tetragonal Y<sub>3</sub>Pt<sub>2</sub>Zn (space group P4/mmm), constrained to the Y<sub>3</sub>Co<sub>2</sub>Zn lattice / DFT-PBEsol / lowest zone-center optical phonon frequency (negative if imaginary) 68.11 cm⁻¹
tetragonal ordered SrS<sub>0.2</sub>Se<sub>0.8</sub> (space group I4/mmm), at 3 gigapascals / DD-r2SCANH / calculated minimum direct band gap 3.778 eV
NiAl5 (space group C2/m) / EAM (force field) / lowest zone-center optical phonon frequency (negative if imaginary) 126.5 cm⁻¹
ScInN2 (space group R-3m), +2.4% biaxial strain in the (0001) plane, other dimensions held / DD-RSH-CAM / calculated minimum direct band gap 2.949 eV
monoclinic Ca<sub>2</sub>HfZrP<sub>4</sub> (space group P2/m), constrained to the Sr<sub>2</sub>HfZrP<sub>4</sub> lattice / BEEF-vdW / DOS within ~0.2 eV of E<sub>F</sub> 0.116 states/eV per atom
L12 PdCu<sub>3</sub> (space group Pm-3m), at 4.5 gigapascals / r2SCAN-L / cell volume per atom 12.3 Å3/atom [experiment: PdCu3 (Pm-3m) at ambient pressure: volume = 12.56 Å³/atom (diffraction)]
orthorhombic Ga<sub>2</sub>Al<sub>2</sub>As<sub>3</sub>P (space group Fmm2) / r2SCAN0 / calculated energy gap 2.82 eV
R-Nb<sub>2</sub>O<sub>5</sub>, strained +5.4% in shear between [010] and [001] / SevenNet-l3i5 (machine-learned potential) / strain energy per atom 5.780 meV per atom / shear stress component 2.337 GPa
trigonal SnO<sub>2</sub> (space group P3<sub>2</sub>21) / DFT-PBEsol / cell volume per atom 16.7 Å3/atom [experiment: SnO2 (P42/mnm): volume = 11.91 Å³/atom (diffraction)]
Bi2OSe2 (space group C2/m) / r2SCAN+D3(BJ) / E<sub>form</sub> -0.71 eV/atom
monoclinic TaNbW<sub>2</sub>C<sub>2</sub> (space group Pm) / DFT-PBEsol / lowest zone-center optical phonon frequency (negative if imaginary) 132.5 cm⁻¹ / electron-phonon mass enhancement parameter λ 0.337 / conduction-electron mean free path at 300 K 9.496 nm
rhombohedral BaAu<sub>2</sub>Ga (space group R-3m) / DFT-PBEsol / E<sub>form</sub> -0.55 eV/atom
2H-YCuO<sub>2</sub>, at 2.5 gigapascals / DFT-HSE06 / calculated energy gap 4.15 eV [experiment: YCuO2 (phase not stated) at ambient pressure: optical gap = 3.5 eV]
cubic RuPtGaGe (space group F-43m) / DFT-HSE06 / DOS within ~0.2 eV of E<sub>F</sub> 0.825 states/eV per atom / average band velocity magnitude at E<sub>F</sub> 3.598 10⁵ m/s
monoclinic MgZn<sub>5</sub>S<sub>2</sub>Se<sub>4</sub> (space group Cm) / HSE03 / calculated energy gap 2.52 eV
orthorhombic Mg<sub>2</sub>WO<sub>5</sub> (space group Cmcm) / r2SCAN+D3(BJ)-ATM / lowest zone-center optical phonon frequency (negative if imaginary) 22.42 cm⁻¹ / average electronic part of the relative permittivity 3.857 / long-wavelength refractive index n<sub>∞</sub> averaged over polarisation directions 1.964
orthorhombic La<sub>2</sub>Co<sub>4</sub>B<sub>2</sub>SiGe (space group Amm2) / DFT-r2SCAN / cell volume per atom 15.1 Å3/atom
tetragonal Hf<sub>3</sub>Ru<sub>2</sub>Co (space group P4/mmm) / DFT-r2SCAN / density 13.48 g/cm^3 / nearest-neighbor distance averaged over all atoms 2.761 angstrom / lattice constant a 3.213 angstrom / unit-cell edge length c 9.505 angstrom / average distance from the Co site to its 8 nearest neighbors 2.737 angstrom
tetragonal ScCoFeGe<sub>2</sub> (space group I-4m2) / DFT-r2SCAN (remark: without LO-TO splitting) / ω<sub>max</sub>(Γ) 346 cm⁻¹
Cs2KPdCl5F (space group Cm) / DFT-PBEsol (remark: doubtful: the average over energy may be far from the value at the Fermi level itself, and can even change the other way) / DOS within ~0.2 eV of E<sub>F</sub> 0.503 states/eV per atom
HfSi2C3 (space group P3m1) / DFT-HSE06 / calculated minimum direct band gap 1.754 eV
tetragonal Sc<sub>2</sub>HfGa (space group P4/mmm) / r2SCAN+SOC / cell volume per atom 20.9 Å3/atom
monoclinic VCr<sub>2</sub> (space group C2/m) / DFT (LDA) (remark: doubtful: it includes the strain energy of another functional's geometry) / E<sub>form</sub> -0.06 eV/atom
triclinic AuCuInGaTe<sub>3</sub>Se (space group P1) / DFT-HSE06 / m<sub>h</sub>* (harmonic average over directions) 0.162 mₑ / enthalpy of mixing ΔH<sub>mix</sub> from the I-4 end members AuCuInGaTe<sub>4</sub> and AuCuInGaSe<sub>4</sub> 8.621 meV per atom
triclinic Ag<sub>4</sub>Zn<sub>2</sub>Si<sub>2</sub>Se<sub>3</sub>S<sub>5</sub> (space group P1) / DFT-r2SCAN / m<sub>h</sub>* (harmonic average over directions) 0.768 mₑ / frequency of the highest optical mode at Γ in the computed cell 511.2 cm⁻¹ / enthalpy of mixing ΔH<sub>mix</sub> from the Pmn21 end members Ag<sub>2</sub>ZnSiS<sub>4</sub> and Ag<sub>2</sub>ZnSiSe<sub>4</sub> -0.243 meV per atom
tetragonal TaPdZn<sub>2</sub> (space group P4/mmm) / DFT-r2SCAN / DOS within ~0.2 eV of E<sub>F</sub> 0.362 states/eV per atom / average band velocity magnitude at E<sub>F</sub> 5.849 10⁵ m/s / directionally averaged bare plasma frequency 5.393 eV / ħω_p,ab 5.423 eV / c-axis Drude plasma frequency 5.331 eV / product of resistivity and electron mean free path, averaged over directions 11.99 10⁻¹⁶ Ω m²
orthorhombic NbIn<sub>3</sub> (space group Fmmm) / PET-OMat-S (machine-learned potential) / frequency of the highest optical mode at Γ in the computed cell 176.7 cm⁻¹
zinc-blende SnC / DFT-PBEsol / average κ<sub>L</sub> at 300 K 155.2 W/m-K / isotopically pure lattice thermal conductivity κ<sub>pure</sub> at 300 K, averaged over x, y and z 315.1 W/m-K
trigonal TlSiS<sub>3</sub> (space group P-31m), +1% isotropic strain within the (0001) plane / HSE06+D3(BJ) / calculated minimum direct band gap 1.737 eV / strain energy per atom 1.938 meV per atom / average in-plane stress (σ<sub>xx</sub> + σ<sub>yy</sub>)/2 (tensile > 0) 1.433 GPa
LuNi2P2 (space group P-3m1) / DFT-r2SCAN / cell volume per atom 15.0 Å3/atom
triclinic CdAl<sub>5</sub> (space group P-1) / MS-B86bl / calculated energy gap 0.00 eV
A15 Nb3Sn (space group Pm-3n), +2% uniaxial strain along [111] / DFT (LDA) / DOS within ~0.2 eV of E<sub>F</sub> 1.360 states/eV per atom / strain energy per atom 1.188 meV per atom / uniaxial stress σ (positive in tension) 1.121 GPa